Task: estimate the HSE06 hybrid DFT result for cesium hexaiodostannate(IV) double perovskite.
Answer: computed bandgap energy 0.96 eV

Task: estimate the HSE06@PBE result for an atomically thin sheet of SnZnSe<sub>2</sub> (+1.2% in-plane biaxial strain) (remark: doubtful).
Answer: ionization potential 5.88 eV

Q: What does DFT (PBEsol) give for BaLi<sub>4</sub>As<sub>2</sub> in R-3m?
A: The ΔE<sub>f</sub> is -0.84 eV atom⁻¹.

Q: What does PBEsol0 give for ordered Mg<sub>0.4</sub>Cd<sub>0.6</sub>S<sub>0.6</sub>Se<sub>0.4</sub> in Imm2?
A: The computed lowest direct bandgap is 2.902 eV.

Task: estimate the PET-OMat-S (machine-learned potential) result for Ti<sub>3</sub>TaMn<sub>4</sub> in Fmmm.
Answer: ΔE<sub>f</sub> -0.30 eV atom⁻¹

Task: estimate the rVV10 result for C<sub>6</sub>H<sub>11</sub>F<sub>6</sub>N<sub>2</sub>P in P2<sub>1</sub>/c (under an applied pressure of 2 GPa).
Answer: volume per atom 8.4 Å^3/atom
In experiments on C6H11F6N2P (P21/c) at ambient pressure, the volume is 9.88 Å³/atom (173 K, diffraction).

Q: What does DFT (PBEsol) give for YScInN<sub>3</sub> in Imm2 (+1.5% [001] uniaxial strain, lateral dimensions fixed)?
A: The mean nearest-neighbour distance is 2.297 angstrom, the d<sub>min</sub>(Sc–first shell) is 2.256 angstrom and the largest Sc–ligand distance in the first coordination shell is 2.347 angstrom.

Q: What does GW (G₀W₀@r2SCAN) give for PbZnS2 in I-42d?
A: The computed bandgap energy is 1.91 eV.

Task: estimate the r2SCAN+rVV10 result for Zr<sub>3</sub>GeP in Cmcm.
Answer: near-Fermi-level density of states (DOS, window half-width ≈ 0.4 eV) 0.562 states/eV per atom

Task: estimate the DFT (PBEsol) result for LaYScAlO6 in R3 (+1.6% biaxial strain in the (0001) plane, other dimensions held).
Answer: frequency of the lowest Γ-point optical mode (negative values denote imaginary frequencies) 106.2 1/cm, ε<sub>∞</sub> (isotropic average) 4.706, isotropically averaged refractive index n(λ → ∞) 2.169 and birefringence (n<sub>e</sub> − n<sub>o</sub>) -0.108

Task: estimate the DFT-LDA result for Ca2ZnO3 in P-3m1.
Answer: computed lowest direct bandgap 3.261 eV

Q: What does MACE-MPA-0 (machine-learned potential) give for PbZrPI in R3m (remark: doubtful: it relaxed to a cell whose proportions differ from the given one's by over 8%)?
A: The ΔE<sub>f</sub> is -0.63 eV atom⁻¹.

Task: estimate the ωB97X result for CaSc2O4 in Pnma (at 5 GPa).
Answer: computed lowest direct bandgap 10.48 eV

Q: What does PET-OMat-S (machine-learned potential) give for CePtGa<sub>2</sub> in Cmcm (remark: without LO-TO splitting)?
A: The highest optical phonon frequency at Γ is 213 1/cm.

Q: What does SevenNet-0 (machine-learned potential) give for Ta2Pt9Ni in P4/mmm?
A: The volume per atom is 15.5 Å^3/atom.

Task: estimate the DFT-LDA result for ZrSe<sub>2</sub> (zirconium(IV) selenide) in P6<sub>3</sub>mc.
Answer: volume per atom 24.0 Å^3/atom

Task: estimate the HSE06 hybrid DFT result for GaAlBAs3 in Cm.
Answer: aggregate compressional wave velocity V<sub>P</sub> 6.013 km s⁻¹, transverse acoustic velocity v<sub>T</sub> in polycrystalline form 3.590 km s⁻¹ and Debye characteristic temperature from elastic data 439.5 K

Q: What does r2SCAN meta-GGA give for Cu<sub>2</sub>Ni<sub>2</sub>Al<sub>5</sub>Si<sub>3</sub> in Fmm2?
A: The computed bandgap energy is 0.00 eV.

Task: estimate the WC result for NiAgAl<sub>4</sub> in P4/mmm.
Answer: near-Fermi-level density of states (DOS, window half-width ≈ 0.2 eV) 0.356 states/eV per atom

Task: estimate the r2SCAN meta-GGA result for Ni<sub>5</sub>Si in Cmmm.
Answer: magnetic moment per atom 0.29 μ_B/atom

Q: What does r2SCAN meta-GGA give for Mg<sub>3</sub>Cd<sub>2</sub>HgSe<sub>6</sub> in P3m1 (under an applied pressure of 2 GPa)?
A: The volume per atom is 26.7 Å^3/atom.

Q: What does DFT (PBEsol) give for BaTiO3 in P3m1?
A: The volume per atom is 13.5 Å^3/atom.
When BaTiO3 (R3m) is measured, the volume is 12.84 Å³/atom (diffraction).

Q: What does RS-DDH give for SrAl2O4 in P21 (-1.5% biaxial strain in the (100) plane)?
A: The computed lowest direct bandgap is 7.640 eV.
As measured, unstrained SrAl2O4 (P21) has a band gap of 6.5 eV.

Task: estimate the r2SCAN meta-GGA result for PdFeCo6 in Cmmm.
Answer: aggregate compressional wave velocity V<sub>P</sub> 5.607 km s⁻¹, transverse acoustic velocity v<sub>T</sub> in polycrystalline form 2.732 km s⁻¹ and Debye characteristic temperature from elastic data 404.1 K

Task: estimate the GLLB-SC result for an atomically thin sheet of NbSe<sub>2</sub>Cl<sub>2</sub>.
Answer: computed bandgap energy 2.19 eV

Q: What does HSEsol give for Rh7Ag in Fm-3m (+2.4% biaxial strain in the (001) plane, other dimensions held)?
A: The computed bandgap energy is 0.00 eV.

Q: What does DFT (PBEsol) give for BaYCu<sub>2</sub>Sn<sub>2</sub> in P-3m1?
A: The volume per atom is 24.6 Å^3/atom.

Q: What does r2SCAN meta-GGA give for FeAsO<sub>4</sub> (iron(III) arsenate) in C2 (lattice parameters set to FePO<sub>4</sub> values)?
A: The largest local magnetic moment (spin contribution) is 4.006 μ_B.
Measurements on unstrained FeAsO4 (P21/c) find an ordered moment of 4.01 μB (for Fe, 4.2 K, time-of-flight neutron powder diffraction).

Q: What does TASK give for AuCoCl<sub>3</sub> in Cmc2<sub>1</sub>?
A: The magnetic moment per atom is 0.60 μ_B/atom.

Q: What does DFT-LDA give for Cr4WC4N in R-3m?
A: The magnetic moment per atom is 0.59 μ_B/atom.

Q: What does RPA@r2SCAN give for ordered Ni<sub>3</sub>Si<sub>0.5</sub>Ge<sub>0.5</sub> in P4/mmm (ordered P4/mmm structure with 67% unlike-atom pairs)?
A: The ΔE relative to the Fm-3m configuration is -19.55 meV per atom.

Q: What does PET-OMat-S (machine-learned potential) give for AlRhH<sub>6</sub> in R-3m?
A: The frequency of the lowest Γ-point optical mode (negative values denote imaginary frequencies) is -1008 1/cm.